Computed values

HSE06 hybrid DFT run on rubidium metavanadate(010) slab (space group Pbcm), t_film = 22.6 Å finished: calculated band gap = 4.39 eV; vs lab value: bulk RbVO3 (Pbcm): band gap 3.1 eV (powder, 295 K, diffuse reflectance)
HSE06@PBE run on Ga2SeS (space group R3m), ultrathin sheet, 1 monolayer finished: calculated band gap = 3.12 eV